Relaxed structures from a DFT study of As on Zn's site in ZnS (F-43m)

They can include metastable forms and reference structures, such as a clean host or a free molecule. Learned potentials proposed many of the starting structures, and made any amorphous part.

A periodic cell (AsS27Zn26, charge +3), relaxed in r2SCAN with forces of up to 0.18 eV/Å left:
54
Lattice="-8.0852 0 8.0852 0 8.0852 8.0852 -8.0852 8.0852 0" pbc="T T T"
Zn -2.783 2.787 0.096
Zn -5.329 5.33 0.104
Zn -5.381 2.695 2.701
Zn -2.698 5.381 2.702
Zn -2.775 0.105 2.776
Zn -0.1 2.786 2.785
Zn -7.983 5.331 2.758
Zn -5.324 7.989 2.763
S -4.04 4.032 4.043
S -6.738 6.739 4.063
S -9.418 9.419 4.06
Zn -5.307 0.11 5.308
Zn -7.985 2.785 5.303
Zn -0.105 5.324 5.323
Zn -2.768 7.994 5.316
Zn -2.699 2.697 5.385
Zn -10.759 5.416 5.411
Zn -5.381 5.381 5.386
Zn -8.082 8.086 5.427
Zn -5.415 10.762 5.415
S -6.748 4.052 6.748
S -9.429 6.737 6.741
S -4.055 6.743 6.741
S -6.739 9.426 6.742
S -9.427 12.102 6.745
S -12.108 9.42 6.753
Zn -5.305 2.783 7.984
Zn -2.761 5.325 7.984
Zn -8.086 5.431 8.086
As -16.165 8.086 8.085
Zn -10.743 8.085 8.09
Zn -5.425 8.087 8.083
Zn -8.085 10.749 8.086
S -9.422 4.049 9.422
S -12.109 6.739 9.434
S -6.74 6.737 9.43
S -14.888 9.365 9.373
S -9.429 9.427 9.432
S -4.054 9.42 9.418
S -6.741 12.1 9.431
S -9.361 14.89 9.362
S -12.115 12.13 9.452
Zn -8.088 8.086 10.743
Zn -5.41 5.417 10.758
Zn -10.757 10.763 10.757
S -9.43 6.743 12.113
S -12.131 9.446 12.124
S -6.752 9.421 12.112
S -14.8 12.134 12.142
S -9.448 12.135 12.114
S -12.127 14.797 12.131
S -12.145 12.139 14.805
S -9.366 9.361 14.889
S -14.892 14.886 14.889

A periodic cell (AsS27Zn26, charge +1), relaxed in r2SCAN:
54
Lattice="-8.0852 0 8.0852 0 8.0852 8.0852 -8.0852 8.0852 0" pbc="T T T"
Zn -2.73 2.713 0.056
Zn -0.067 2.728 2.721
Zn -2.713 5.401 2.689
Zn -5.379 8.05 2.707
Zn -2.786 0.052 2.761
S -4.055 4.051 4.031
S -6.761 6.736 4.034
S -9.453 9.435 4.053
Zn -5.325 0.053 5.301
Zn -8.031 2.713 5.355
Zn -2.7 2.73 5.385
Zn -5.397 5.401 5.372
Zn -2.719 8.03 5.368
Zn -8.101 8.089 5.39
Zn -5.4 10.759 5.39
S -6.745 4.053 6.728
S -9.443 6.731 6.727
S -4.058 6.729 6.743
S -12.118 9.437 6.718
S -6.753 9.426 6.733
S -9.434 12.147 6.739
Zn -5.363 2.73 8.019
Zn -2.757 5.347 8.077
Zn -8.096 5.406 8.074
Zn -10.78 8.09 8.07
Zn -5.416 8.084 8.077
Zn -8.098 10.779 8.073
As -8.074 16.056 8.099
S -9.442 4.053 9.425
S -12.136 6.736 9.411
S -6.746 6.726 9.426
S -9.438 9.426 9.419
S -4.079 9.434 9.433
S -14.814 9.482 9.438
S -12.153 12.088 9.443
S -6.763 12.153 9.407
S -9.616 14.739 9.581
Zn -5.409 5.386 10.764
Zn -8.094 8.085 10.756
Zn -10.782 10.758 10.772
Zn -5.415 10.819 10.755
Zn -8.101 13.439 10.819
S -9.429 6.729 12.113
S -12.129 9.406 12.129
S -6.738 9.434 12.093
S -14.817 12.088 12.104
S -9.45 12.083 12.145
S -12.136 14.778 12.122
Zn -8.096 5.348 13.418
Zn -10.779 13.468 13.478
S -14.676 14.743 14.646
S -9.43 9.435 14.828
S -12.111 12.083 14.808
Zn -13.436 13.439 16.157

A periodic cell (AsS27Zn26, charge -3), relaxed in r2SCAN with forces of up to 0.13 eV/Å left:
54
Lattice="-8.0852 0 8.0852 0 8.0852 8.0852 -8.0852 8.0852 0" pbc="T T T"
Zn -5.363 2.707 2.713
Zn -3.024 0.381 3.042
S -4.002 4.071 4.026
S -6.679 6.735 3.973
S -9.358 9.547 4.034
Zn -8.031 8.093 5.285
Zn -2.694 2.698 5.379
Zn -5.362 5.468 5.373
Zn -5.707 0.088 5.718
S -6.625 9.403 6.647
S -9.331 12.004 6.618
S -6.691 4.083 6.703
S -3.953 6.727 6.694
S -9.384 6.768 6.665
S -12.137 9.475 6.754
Zn -10.672 2.74 7.972
Zn -8.017 5.443 8.041
Zn -10.764 8.096 8.03
Zn -5.258 8.089 8.049
Zn -7.991 10.737 8.009
Zn -10.501 13.516 8.012
Zn -13.482 10.811 8.148
As -8.883 14.99 8.88
S -12.041 12.11 9.324
S -9.378 4.104 9.4
S -12.101 6.734 9.381
S -6.639 6.769 9.408
S -9.367 9.407 9.384
S -14.808 9.455 9.362
S -4.018 9.553 9.379
S -6.604 12.008 9.351
Zn -8 13.531 10.507
S -10.525 14.588 10.498
Zn -7.95 2.738 10.689
Zn -13.49 8.172 10.689
Zn -10.715 10.83 10.73
Zn -13.192 13.614 10.738
Zn -10.733 5.44 10.751
Zn -8.017 8.096 10.777
S -9.307 12.127 12.047
S -14.703 12.177 12.044
S -9.367 6.737 12.121
S -12.046 9.426 12.065
S -6.74 9.478 12.149
S -12.473 14.976 12.5
Zn -10.721 13.611 13.223
Zn -13.375 10.825 13.394
Zn -10.677 8.176 13.512
Zn -8.14 10.819 13.488
Zn -16.044 13.466 13.465
S -12.024 12.179 14.724
S -9.343 9.461 14.828
S -14.987 14.79 15.004
Zn -13.452 13.463 16.056

A periodic cell (AsS27Zn26, charge -2, atomic moments summing to 0.6 μB), relaxed in r2SCAN with forces of up to 0.16 eV/Å left:
54
Lattice="-8.0852 0 8.0852 0 8.0852 8.0852 -8.0852 8.0852 0" pbc="T T T"
Zn -8 5.584 2.554
Zn -5.39 2.744 2.713
Zn -2.88 0.243 2.906
S -6.691 6.79 4.046
S -4.025 4.084 4.05
S -9.401 9.522 4.069
Zn -8.134 2.693 5.445
Zn -2.696 2.735 5.413
Zn -5.383 5.435 5.405
Zn -8.076 8.113 5.369
Zn -5.462 0.078 5.478
S -6.72 4.075 6.729
S -9.422 6.756 6.713
S -4.017 6.803 6.696
S -6.696 9.442 6.715
S -12.12 9.472 6.749
S -9.381 12.095 6.69
Zn -2.429 5.68 7.946
Zn -10.688 2.698 8.026
Zn -8.05 5.43 8.071
Zn -10.779 8.11 8.071
Zn -5.347 8.114 8.088
Zn -8.054 10.781 8.065
Zn -13.502 10.803 8.158
As -8.412 14.978 8.465
S -12.097 12.138 9.347
S -9.41 4.088 9.427
S -12.122 6.749 9.415
S -6.698 6.767 9.438
S -14.844 9.439 9.369
S -9.405 9.435 9.421
S -4.052 9.518 9.424
S -6.69 12.094 9.406
S -10.142 14.535 10.167
Zn -8.006 2.699 10.698
Zn -13.504 8.186 10.71
Zn -10.76 10.877 10.749
Zn -13.369 13.486 10.742
Zn -10.761 5.441 10.772
Zn -8.06 8.112 10.796
S -9.407 6.749 12.134
S -12.079 9.455 12.078
S -6.729 9.477 12.132
S -14.764 12.117 12.067
S -9.341 12.112 12.126
S -12.257 14.873 12.273
Zn -13.422 10.794 13.43
Zn -16.101 13.456 13.424
Zn -10.741 13.483 13.386
Zn -10.704 8.207 13.495
S -14.734 14.74 14.748
S -12.061 12.112 14.786
S -9.36 9.425 14.872
Zn -13.422 13.451 16.121

A periodic cell (AsS27Zn26, atomic moments summing to 0.6 μB), relaxed in r2SCAN:
54
Lattice="-8.0852 0 8.0852 0 8.0852 8.0852 -8.0852 8.0852 0" pbc="T T T"
As -7.724 7.607 0.365
Zn -0.071 2.741 2.685
Zn -5.374 8.082 2.712
S -4.069 4.066 4.018
S -6.774 6.751 4.025
S -9.469 9.451 4.03
Zn -5.355 0.075 5.278
Zn -2.711 2.742 5.372
Zn -5.417 5.417 5.366
Zn -8.114 8.104 5.376
S -6.768 4.057 6.701
S -9.458 6.742 6.713
S -4.07 6.751 6.717
S -6.765 9.443 6.72
S -12.138 9.454 6.703
S -9.45 12.166 6.724
Zn -5.398 2.745 8.014
Zn -8.107 5.402 8.064
Zn -2.78 5.378 8.059
Zn -10.794 8.103 8.057
Zn -5.413 8.1 8.071
Zn -8.108 10.798 8.064
S -9.468 4.057 9.404
S -12.144 6.749 9.4
S -6.762 6.742 9.411
S -9.451 9.442 9.407
S -4.085 9.468 9.409
S -12.163 12.101 9.424
S -6.775 12.167 9.396
S -14.758 9.532 9.491
S -9.667 14.707 9.611
Zn -5.423 5.392 10.749
Zn -5.429 10.831 10.743
Zn -10.803 5.415 10.756
Zn -8.101 8.1 10.759
Zn -2.807 8.157 10.812
Zn -10.798 10.778 10.775
Zn -8.124 13.449 10.816
S -9.453 6.751 12.103
S -12.118 9.418 12.139
S -6.762 9.468 12.087
S -14.835 12.102 12.093
S -9.455 12.087 12.148
S -12.156 14.8 12.1
Zn -8.114 5.379 13.397
Zn -10.745 8.124 13.512
Zn -8.139 10.739 13.507
Zn -13.483 10.778 13.458
Zn -10.8 13.471 13.457
S -14.643 14.713 14.594
S -12.106 12.084 14.802
S -9.392 9.385 14.868
Zn -10.749 10.74 16.119
Zn -13.438 13.447 16.135

A periodic cell (AsS27Zn26, charge +2, atomic moments summing to 0.7 μB), relaxed in r2SCAN with forces of up to 0.15 eV/Å left:
54
Lattice="-8.0852 0 8.0852 0 8.0852 8.0852 -8.0852 8.0852 0" pbc="T T T"
Zn -5.348 5.336 0.044
Zn -2.759 2.743 0.075
Zn -0.09 2.746 2.744
Zn -8.044 5.337 2.738
Zn -2.712 5.387 2.693
Zn -5.355 8.012 2.732
Zn -2.77 0.061 2.751
S -4.051 4.036 4.035
S -6.755 6.732 4.046
S -9.442 9.42 4.052
Zn -5.335 0.061 5.316
Zn -8.01 2.745 5.325
Zn -0.065 5.333 5.328
Zn -2.75 8.005 5.336
Zn -2.707 2.705 5.38
Zn -10.776 5.397 5.396
Zn -5.392 5.387 5.374
Zn -8.097 8.083 5.404
Zn -5.413 10.758 5.397
S -6.749 4.053 6.733
S -9.441 6.73 6.731
S -4.065 6.732 6.738
S -12.12 9.421 6.73
S -6.75 9.422 6.732
S -9.435 12.113 6.737
Zn -5.343 2.747 7.997
Zn -2.76 5.332 8.022
Zn -8.095 5.413 8.076
Zn -10.768 8.084 8.075
Zn -5.423 8.084 8.078
Zn -8.094 10.76 8.077
As -8.091 16.139 8.081
S -9.439 4.053 9.422
S -12.125 6.732 9.417
S -6.747 6.729 9.424
S -14.826 9.445 9.429
S -9.439 9.422 9.421
S -4.069 9.42 9.425
S -12.14 12.108 9.442
S -6.753 12.115 9.418
S -9.499 14.781 9.476
Zn -8.093 8.084 10.747
Zn -5.414 5.397 10.758
Zn -10.775 10.758 10.758
Zn -5.397 10.792 10.773
S -9.433 6.732 12.106
S -12.135 9.427 12.122
S -6.745 9.42 12.1
S -14.816 12.108 12.117
S -9.456 12.108 12.125
S -12.137 14.789 12.12
S -9.438 9.432 14.818
S -12.131 12.107 14.802
S -14.78 14.783 14.76

A periodic cell (AsS27Zn26, atomic moments summing to 0.6 μB), relaxed in r2SCAN:
54
Lattice="-8.0852 0 8.0852 0 8.0852 8.0852 -8.0852 8.0852 0" pbc="T T T"
Zn -2.683 2.702 0.093
Zn -5.403 2.776 2.705
Zn -2.755 0.099 2.833
Zn -8.092 5.372 2.795
S -4.028 4.073 4.067
S -6.731 6.748 4.068
S -9.412 9.471 4.096
Zn -5.274 0.085 5.346
Zn -8.017 2.691 5.432
Zn -10.746 5.377 5.432
Zn -5.389 5.41 5.412
Zn -8.071 8.103 5.418
Zn -2.711 8.058 5.394
Zn -10.752 10.84 5.431
S -6.713 4.044 6.774
S -9.412 6.739 6.763
S -4.041 6.732 6.779
S -6.72 9.444 6.77
S -12.086 9.467 6.76
S -9.403 12.179 6.773
As -0.306 7.558 7.796
Zn -13.393 5.378 8.075
Zn -8.065 5.404 8.11
Zn -10.76 8.105 8.1
Zn -5.388 8.096 8.118
Zn -13.501 10.742 8.134
Zn -8.074 10.803 8.103
Zn -10.832 13.444 8.132
S -12.112 6.751 9.439
S -14.846 9.402 9.412
S -6.749 12.193 9.434
S -9.404 4.049 9.465
S -6.713 6.733 9.471
S -9.41 9.443 9.455
S -4.064 9.45 9.485
S -12.148 12.075 9.466
S -9.661 14.722 9.694
Zn -10.77 5.414 10.785
Zn -13.506 8.116 10.753
Zn -8.067 8.096 10.797
Zn -16.127 10.741 10.754
Zn -10.784 10.766 10.811
Zn -13.454 13.467 10.811
S -9.411 6.735 12.142
S -12.123 9.394 12.14
S -6.705 9.452 12.125
S -14.801 12.073 12.108
S -9.418 12.061 12.193
S -12.093 14.793 12.167
Zn -16.127 13.447 13.43
Zn -13.456 10.771 13.476
S -14.561 14.701 14.603
S -9.455 9.438 14.835
S -12.071 12.061 14.841

A periodic cell (AsS27Zn26, charge -1), relaxed in r2SCAN:
54
Lattice="-8.0852 0 8.0852 0 8.0852 8.0852 -8.0852 8.0852 0" pbc="T T T"
Zn -2.661 2.662 0.059
Zn -2.774 0.086 2.817
Zn -8.136 5.377 2.775
S -4.066 4.049 4.043
S -6.754 6.745 4.032
S -9.424 9.466 4.061
Zn -5.325 0.061 5.366
Zn -2.713 2.694 5.389
Zn -5.438 5.396 5.383
Zn -0.054 5.386 5.384
Zn -2.715 8.049 5.386
Zn -8.099 8.089 5.387
Zn -5.393 10.775 5.383
Zn -8.064 2.658 5.455
S -4.103 6.732 6.725
S -9.438 12.065 6.725
S -6.735 4.032 6.754
S -9.436 6.731 6.75
S -6.748 9.422 6.756
S -12.127 9.456 6.755
As -0.435 7.375 7.738
Zn -2.645 5.453 7.997
Zn -13.438 5.377 8.065
Zn -8.088 5.384 8.093
Zn -10.798 8.089 8.084
Zn -5.413 8.073 8.101
Zn -8.099 10.773 8.094
Zn -13.491 10.788 8.176
S -12.156 6.745 9.431
S -9.435 9.418 9.442
S -14.827 9.482 9.421
S -12.103 12.129 9.415
S -6.778 12.174 9.427
S -9.434 4.047 9.456
S -6.74 6.717 9.459
S -4.085 9.437 9.461
S -9.747 14.654 9.752
Zn -13.542 8.169 10.731
Zn -10.809 5.404 10.761
Zn -8.087 8.083 10.786
Zn -16.095 10.776 10.752
Zn -10.814 10.782 10.783
Zn -5.434 10.827 10.772
Zn -13.448 13.439 10.789
S -9.449 6.724 12.095
S -12.141 9.411 12.128
S -6.737 9.437 12.129
S -14.818 12.106 12.127
S -9.437 12.046 12.197
S -12.127 14.795 12.171
Zn -10.784 13.447 13.502
S -14.597 14.658 14.568
S -9.472 9.388 14.821
S -12.088 12.049 14.853

A periodic cell (AsS27Zn26, charge -1), relaxed in r2SCAN:
54
Lattice="-8.0852 0 8.0852 0 8.0852 8.0852 -8.0852 8.0852 0" pbc="T T T"
Zn -2.732 0.068 2.712
Zn -8.09 5.455 2.653
S -4.049 4.071 4.011
S -6.743 6.766 4.008
S -9.427 9.452 4.026
Zn -5.337 0.06 5.322
Zn -8.008 2.822 5.341
Zn -2.699 2.719 5.359
Zn -10.772 5.393 5.378
Zn -5.419 5.421 5.351
Zn -8.085 8.101 5.371
Zn -2.389 7.798 5.673
S -6.689 4.066 6.748
S -9.421 6.735 6.727
S -6.731 9.447 6.723
S -12.114 9.453 6.712
S -9.442 12.14 6.705
S -4.111 6.679 6.769
As -0.532 7.729 7.53
Zn -13.478 5.461 8.042
Zn -8.098 10.806 8.049
Zn -10.802 2.821 8.136
Zn -2.786 5.309 8.092
Zn -8.07 5.396 8.081
Zn -10.781 8.1 8.064
Zn -5.399 8.101 8.072
Zn -13.51 10.733 8.135
S -6.702 6.73 9.435
S -12.133 6.763 9.409
S -14.776 9.415 9.449
S -9.423 9.444 9.412
S -4.056 9.475 9.409
S -6.75 12.181 9.378
S -9.4 4.064 9.46
S -12.134 12.033 9.469
S -9.652 14.726 9.523
Zn -10.789 5.425 10.735
Zn -8.067 8.101 10.738
Zn -16.085 10.736 10.718
Zn -5.407 10.843 10.733
Zn -13.433 8.202 10.799
Zn -13.445 13.445 10.775
Zn -10.793 10.719 10.857
S -9.369 6.686 12.035
S -6.729 9.471 12.088
S -14.756 12.041 12.096
S -9.412 12.17 12.083
S -12.109 14.829 12.109
S -12.001 9.298 12.229
Zn -8.055 5.309 13.363
Zn -13.374 10.719 13.435
S -14.705 14.726 14.574
S -9.563 9.789 14.668
S -12.144 12.163 14.818

A periodic cell (AsS27Zn26, charge -1), relaxed in r2SCAN with forces of up to 0.11 eV/Å left:
54
Lattice="-8.0852 0 8.0852 0 8.0852 8.0852 -8.0852 8.0852 0" pbc="T T T"
Zn -5.422 5.428 0.052
As -7.7 7.397 0.395
Zn -0.052 2.681 2.639
Zn -8.02 5.448 2.641
Zn -5.38 8.073 2.705
S -4.049 4.06 4.037
S -9.465 9.445 4.041
S -6.733 6.745 4.073
Zn -5.364 0.075 5.288
Zn -2.69 2.748 5.395
Zn -5.39 5.409 5.403
Zn -8.108 8.091 5.378
S -6.759 4.051 6.712
S -9.468 6.736 6.705
S -4.049 6.759 6.727
S -12.129 9.449 6.709
S -6.763 9.435 6.722
S -9.43 12.173 6.748
Zn -5.452 2.68 8.036
Zn -8.113 5.4 8.058
Zn -2.779 5.39 8.089
Zn -10.795 8.09 8.065
Zn -5.4 8.104 8.075
Zn -8.094 10.788 8.078
S -9.46 4.051 9.412
S -12.099 6.739 9.439
S -6.765 6.745 9.405
S -9.45 9.434 9.408
S -4.068 9.472 9.405
S -12.196 12.072 9.403
S -6.734 12.08 9.428
S -14.802 9.413 9.458
S -9.73 14.663 9.685
Zn -5.431 5.38 10.743
Zn -10.765 5.409 10.785
Zn -8.096 8.103 10.77
Zn -2.807 8.161 10.81
Zn -10.793 10.799 10.779
Zn -5.397 10.784 10.778
S -9.441 6.76 12.128
S -12.121 9.434 12.13
S -6.768 9.467 12.108
S -14.853 12.075 12.066
S -9.435 12.134 12.096
S -12.175 14.807 12.089
Zn -8.084 5.389 13.404
Zn -10.819 13.453 13.428
Zn -10.734 8.177 13.524
Zn -13.476 10.794 13.459
Zn -8.184 10.793 13.477
S -14.574 14.663 14.545
S -9.437 9.494 14.816
S -12.148 12.127 14.81
Zn -10.775 10.788 16.073

A periodic cell (AsS64Zn63, charge +3), relaxed in r2SCAN:
128
Lattice="-10.7802 0 10.7802 0 10.7802 10.7802 -10.7802 10.7802 0" pbc="T T T"
As -10.779 10.778 0
Zn -2.792 2.796 0.115
Zn -7.993 7.996 0.118
Zn -5.422 2.719 2.713
Zn -8.066 5.365 2.712
Zn -2.715 5.426 2.714
Zn -5.36 8.07 2.714
Zn -2.792 0.127 2.792
Zn -0.118 2.796 2.791
Zn -10.662 7.996 2.787
Zn -7.994 10.667 2.786
S -4.04 4.042 4.041
S -6.738 6.74 4.041
S -9.433 9.437 4.074
S -12.122 12.127 4.074
Zn -5.39 0.002 5.39
Zn -8.065 2.72 5.356
Zn -2.714 2.719 5.423
Zn -10.78 5.393 5.389
Zn -5.39 5.392 5.39
Zn -13.469 8.095 5.41
Zn -8.065 8.07 5.42
Zn -2.714 8.07 5.36
Zn -10.779 10.783 5.444
Zn -5.39 10.781 5.39
Zn -8.089 13.474 5.413
S -6.739 4.042 6.74
S -9.445 6.738 6.736
S -4.04 6.74 6.739
S -12.129 9.431 6.746
S -6.736 9.446 6.737
S -14.823 12.117 6.737
S -9.428 12.132 6.746
S -12.114 14.825 6.738
Zn -7.988 0.129 7.987
Zn -10.664 2.794 7.989
Zn -0.118 7.995 7.991
Zn -2.788 10.668 7.991
Zn -5.356 2.72 8.066
Zn -13.472 5.42 8.087
Zn -8.065 5.426 8.065
Zn -2.712 5.365 8.067
Zn -16.15 8.095 8.091
Zn -10.776 8.096 8.093
Zn -5.419 8.069 8.066
Zn -13.467 10.788 8.094
Zn -8.093 10.779 8.093
Zn -10.784 13.47 8.093
Zn -5.414 13.475 8.088
Zn -8.09 16.154 8.09
S -9.436 4.074 9.435
S -12.13 6.747 9.43
S -6.735 6.738 9.446
S -14.814 9.431 9.431
S -9.434 9.435 9.434
S -4.072 9.438 9.434
S -17.486 12.128 9.438
S -12.125 12.127 9.435
S -6.745 12.132 9.428
S -14.821 14.826 9.446
S -9.429 14.816 9.429
S -12.124 17.488 9.436
Zn -7.989 2.795 10.662
Zn -2.789 7.994 10.661
Zn -16.171 5.393 10.78
Zn -10.78 5.447 10.78
Zn -5.39 5.393 10.781
Zn -13.467 8.096 10.784
Zn -8.094 8.096 10.775
Zn -16.117 10.783 10.781
Zn -10.78 10.782 10.78
Zn -5.443 10.783 10.779
Zn -13.467 13.47 10.776
Zn -8.093 13.47 10.784
Zn -10.78 16.119 10.78
S -12.125 4.073 12.124
S -14.824 6.738 12.115
S -9.43 6.747 12.13
S -17.487 9.437 12.127
S -12.126 9.435 12.126
S -6.746 9.431 12.129
S -20.275 12.063 12.067
S -14.815 12.132 12.132
S -9.434 12.127 12.125
S -4.072 12.127 12.121
S -17.528 14.814 12.143
S -12.13 14.816 12.131
S -6.737 14.825 12.114
S -14.81 17.531 12.139
S -9.435 17.487 12.125
S -12.065 20.276 12.065
Zn -8.088 5.419 13.471
Zn -10.785 8.096 13.466
Zn -5.411 8.095 13.468
Zn -13.467 10.779 13.467
Zn -8.094 10.788 13.466
Zn -16.147 13.475 13.471
Zn -10.776 13.47 13.467
Zn -13.469 16.153 13.469
S -12.115 6.738 14.824
S -14.823 9.447 14.824
S -9.431 9.431 14.814
S -17.529 12.141 14.812
S -12.131 12.132 14.815
S -6.736 12.117 14.822
S -20.197 14.815 14.813
S -14.825 14.828 14.824
S -9.445 14.826 14.822
S -17.515 17.521 14.825
S -12.138 17.532 14.81
S -14.811 20.201 14.812
Zn -8.092 8.095 16.149
Zn -10.781 10.783 16.116
Zn -13.472 13.476 16.145
Zn -10.78 5.393 16.17
Zn -16.171 16.176 16.17
S -12.126 9.438 17.487
S -14.812 12.143 17.527
S -9.438 12.129 17.485
S -17.516 14.828 17.515
S -12.143 14.814 17.527
S -20.202 17.531 17.53
S -14.826 17.521 17.515
S -17.53 20.202 17.53
S -14.814 14.816 20.196
S -17.531 17.532 20.202
S -12.066 12.063 20.276
S -20.275 20.274 20.274

A periodic cell (AsS64Zn63, charge +1), relaxed in r2SCAN:
128
Lattice="-10.7802 0 10.7802 0 10.7802 10.7802 -10.7802 10.7802 0" pbc="T T T"
Zn -5.386 5.386 0.003
Zn -8.04 8.043 0.007
Zn -2.739 2.737 0.052
Zn -5.406 2.717 2.698
Zn -0.048 2.742 2.742
Zn -8.087 5.398 2.693
Zn -10.773 8.043 2.74
Zn -5.388 8.084 2.696
Zn -8.049 10.738 2.73
Zn -2.775 0.044 2.771
S -4.045 4.05 4.041
S -6.741 6.742 4.039
S -9.442 9.43 4.044
S -12.134 12.131 4.055
Zn -5.391 0.017 5.39
Zn -8.082 2.717 5.373
Zn -2.701 2.715 5.399
Zn -10.777 5.386 5.394
Zn -5.391 5.399 5.388
Zn -0.006 5.388 5.387
Zn -13.477 8.081 5.401
Zn -8.084 8.084 5.392
Zn -2.698 8.083 5.385
Zn -10.784 10.78 5.403
Zn -5.389 10.769 5.391
Zn -8.087 13.467 5.395
S -6.739 4.051 6.735
S -9.436 6.739 6.735
S -4.042 6.742 6.738
S -12.131 9.431 6.738
S -6.738 9.429 6.737
S -14.822 12.137 6.738
S -9.435 12.124 6.739
S -12.129 14.828 6.742
Zn -8.009 0.045 8.006
Zn -10.728 2.738 8.041
Zn -0.011 8.041 8.036
Zn -5.38 2.716 8.079
Zn -13.471 5.39 8.089
Zn -8.08 5.408 8.077
Zn -2.696 5.397 8.085
Zn -16.159 8.081 8.083
Zn -10.78 8.089 8.085
Zn -5.395 8.083 8.082
Zn -2.727 10.728 8.053
Zn -13.476 10.786 8.084
Zn -8.087 10.777 8.085
Zn -10.783 13.476 8.086
Zn -5.392 13.466 8.088
Zn -8.082 16.154 8.082
S -9.431 4.055 9.432
S -12.129 6.738 9.432
S -6.737 6.739 9.434
S -14.822 9.431 9.429
S -9.433 9.431 9.433
S -4.048 9.429 9.442
S -17.505 12.132 9.426
S -12.128 12.127 9.432
S -6.741 12.124 9.434
S -14.818 14.828 9.432
S -9.435 14.822 9.433
S -12.124 17.528 9.437
Zn -8.037 2.743 10.732
Zn -10.78 5.411 10.78
Zn -5.393 5.388 10.774
Zn -2.744 8.04 10.769
Zn -13.475 8.089 10.78
Zn -8.086 8.088 10.779
Zn -16.157 10.781 10.777
Zn -10.781 10.782 10.779
Zn -5.408 10.78 10.782
Zn -13.474 13.476 10.778
Zn -8.089 13.476 10.781
Zn -10.781 16.166 10.779
As -10.771 21.507 10.79
S -12.128 4.055 12.129
S -14.825 6.739 12.124
S -9.431 6.737 12.129
S -17.516 9.43 12.118
S -12.127 9.431 12.127
S -6.739 9.43 12.13
S -14.821 12.124 12.125
S -9.433 12.127 12.127
S -4.059 12.131 12.133
S -17.513 14.821 12.131
S -12.127 14.823 12.125
S -6.745 14.829 12.125
S -14.838 17.497 12.139
S -9.439 17.529 12.121
S -20.172 12.194 12.167
S -12.265 20.135 12.255
Zn -13.483 5.408 13.48
Zn -8.088 5.391 13.473
Zn -10.781 8.088 13.474
Zn -5.401 8.082 13.477
Zn -13.475 10.778 13.473
Zn -8.086 10.785 13.474
Zn -16.165 13.468 13.473
Zn -10.78 13.476 13.472
Zn -13.479 16.154 13.478
S -12.127 6.738 14.823
S -14.823 9.429 14.822
S -9.43 9.43 14.821
S -17.516 12.12 14.825
S -12.127 12.125 14.819
S -6.74 12.136 14.82
S -20.21 14.82 14.828
S -14.823 14.807 14.828
S -9.435 14.829 14.815
S -17.518 17.505 14.823
S -12.139 17.497 14.838
S -14.846 20.197 14.847
Zn -8.084 8.082 16.159
Zn -10.778 10.78 16.152
Zn -13.472 13.466 16.168
Zn -16.17 16.163 16.171
S -12.118 9.429 17.512
S -14.819 12.115 17.522
S -9.427 12.131 17.501
S -17.513 14.807 17.517
S -12.128 14.815 17.518
S -20.201 17.497 17.503
S -14.82 17.503 17.52
S -17.494 20.197 17.495
S -20.086 20.137 20.077
S -12.15 12.168 20.191
S -14.822 14.815 20.213
S -17.503 17.497 20.201
